Calculated properties

[PET-MAD-S 1.6 (machine-learned potential)] CsAgO [I4/mmm], (001) plane strained biaxially by +2%, remaining dimensions unchanged: frequency of the lowest Γ-point optical mode (negative values denote imaginary frequencies) = 37.08 cm-1
[PBEsol] ordered Si0.5Sn0.5 [P63mc], -1% strain applied along the [1-100] axis: frequency of the lowest Γ-point optical mode (negative values denote imaginary frequencies) = 42.31 cm-1
[PBEsol] TaC [P-6m2], on the lattice of WC: frequency of the lowest Γ-point optical mode (negative values denote imaginary frequencies) = 575.4 cm-1
[PET-OMAD-S (machine-learned potential)] Sc2AlN3 [C2/m]: frequency of the lowest Γ-point optical mode (negative values denote imaginary frequencies) = 103.4 cm-1
[PET-MAD-S 1.6 (machine-learned potential)] K2PdC2 [P-3m1], -1.2% uniaxial strain along [0001]: frequency of the lowest Γ-point optical mode (negative values denote imaginary frequencies) = 66.79 cm-1
[rev-vdW-DF2] FeSe [P4/nmm], uniaxially strained by +3% along [110], zero transverse strain (remark: doubtful): frequency of the lowest Γ-point optical mode (negative values denote imaginary frequencies) = 140.2 cm-1
[MACE-MPA-0+D3(BJ) (machine-learned potential)] CSiO4 [Imm2]: frequency of the lowest Γ-point optical mode (negative values denote imaginary frequencies) = -176.0 cm-1
[r2SCAN] CdZnS2 [P-4m2]: frequency of the lowest Γ-point optical mode (negative values denote imaginary frequencies) = 71.29 cm-1
[PBEsol] LaAlH6 [R-3m], biaxially strained by +0.5% in the (0001) plane: frequency of the lowest Γ-point optical mode (negative values denote imaginary frequencies) = -217.9 cm-1
[MACE-MPA-0 (machine-learned potential)] CaPbZr2O6 [Pmm2]: frequency of the lowest Γ-point optical mode (negative values denote imaginary frequencies) = 35.68 cm-1
[MACE-MPA-0 (machine-learned potential)] Ti3AlSi [Pm-3m]: frequency of the lowest Γ-point optical mode (negative values denote imaginary frequencies) = -145.5 cm-1
[SevenNet-0 (machine-learned potential)] MoCr3O8 [Cmmm]: frequency of the lowest Γ-point optical mode (negative values denote imaginary frequencies) = 72.12 cm-1
[MACE-MPA-0 (machine-learned potential)] ScIn3O6 [R3]: frequency of the lowest Γ-point optical mode (negative values denote imaginary frequencies) = 124.9 cm-1
[PBE] CaAl2Si2 [P-3m1], +3% biaxial strain in the (0001) plane, other dimensions held: frequency of the lowest Γ-point optical mode (negative values denote imaginary frequencies) = 101.9 cm-1
[LDA] Sn2NF4Cl [Pmmm] (remark: doubtful): frequency of the lowest Γ-point optical mode (negative values denote imaginary frequencies) = -238.7 cm-1
[LDA] 1T-TiSe2 [P-3m1], biaxially strained by -0.75% in the (0001) plane: frequency of the lowest Γ-point optical mode (negative values denote imaginary frequencies) = 144.2 cm-1
[LDA] ordered Ba0.5Sr0.5Hf0.5Ti0.5O3 [Pmm2]: frequency of the lowest Γ-point optical mode (negative values denote imaginary frequencies) = 70.94 cm-1, one-third of the trace of the high-frequency dielectric tensor = 5.175, static refractive index n(0) averaged over directions = 2.275
[GFN1-xTB (tight binding)] TiMoS4 [Pm]: frequency of the lowest Γ-point optical mode (negative values denote imaginary frequencies) = 117.1 cm-1
[MACE-MPA-0 (machine-learned potential)] RuCoNi [P3m1]: frequency of the lowest Γ-point optical mode (negative values denote imaginary frequencies) = 105.2 cm-1
[SevenNet-0 (machine-learned potential)] Na2GaBC2 [P-6m2]: frequency of the lowest Γ-point optical mode (negative values denote imaginary frequencies) = -183.4 cm-1
[PBEsol] ScAl3O6 [P-3m1], biaxially strained by -2% in the (0001) plane: frequency of the lowest Γ-point optical mode (negative values denote imaginary frequencies) = 137.6 cm-1, one-third of the trace of the high-frequency dielectric tensor = 3.670, static refractive index n(0) averaged over directions = 1.916, ne − no = -0.073
[LDA] ordered Ta0.5Nb0.5N [P4/mmm]: frequency of the lowest Γ-point optical mode (negative values denote imaginary frequencies) = -248.1 cm-1
[PET-OMAD-S (machine-learned potential)] PdCoSi4 [P4/mmm], (001) plane strained biaxially by +2.25%, remaining dimensions unchanged: frequency of the lowest Γ-point optical mode (negative values denote imaginary frequencies) = 134.1 cm-1
[PBE+D3(BJ)] SnZrS2Se2 [P2/m]: frequency of the lowest Γ-point optical mode (negative values denote imaginary frequencies) = 36.81 cm-1
[SevenNet-0 (machine-learned potential)] TaNbCN [Pmm2]: frequency of the lowest Γ-point optical mode (negative values denote imaginary frequencies) = 83.10 cm-1
[PBEsol] LaAlO3 [P21/m]: frequency of the lowest Γ-point optical mode (negative values denote imaginary frequencies) = 99.05 cm-1, one-third of the trace of the high-frequency dielectric tensor = 3.741, static refractive index n(0) averaged over directions = 1.934 [lab value: LaAlO3 (R-3c): refractive index 2 (at 1240 nm, spectroscopic ellipsometry); LaAlO3 (perovskite, R-3c): electronic permittivity 4.51 (single crystal, FTIR reflectivity with factorized TO-LO fit)]
[rVV10] Ga2Ge2Te5 [P-3m1], fixed Sc2Ge2Te5 cell: frequency of the lowest Γ-point optical mode (negative values denote imaginary frequencies) = -63.94 cm-1
[LDA] ZnSc2SiO6 [I4/m]: frequency of the lowest Γ-point optical mode (negative values denote imaginary frequencies) = -302.0 cm-1
[PBE] CdZnTe2 [P-4m2], +0.8% uniaxial strain along [001]: frequency of the lowest Γ-point optical mode (negative values denote imaginary frequencies) = 46.61 cm-1
[PBEsol] sulvanite-type Cu3TaSe4 [P-43m], +1.6% strain applied along the [111] axis: frequency of the lowest Γ-point optical mode (negative values denote imaginary frequencies) = 74.57 cm-1, one-third of the trace of the high-frequency dielectric tensor = 7.453, static refractive index n(0) averaged over directions = 2.730, ne − no = 0.016
[PBEsol] SnSiO4 [Cmmm], on the lattice of GeSiO4: frequency of the lowest Γ-point optical mode (negative values denote imaginary frequencies) = -134.2 cm-1, one-third of the trace of the high-frequency dielectric tensor = 3.652
[PBE] B2NP [R3m], (0001) plane strained biaxially by +1.5%, remaining dimensions unchanged: frequency of the lowest Γ-point optical mode (negative values denote imaginary frequencies) = 296.4 cm-1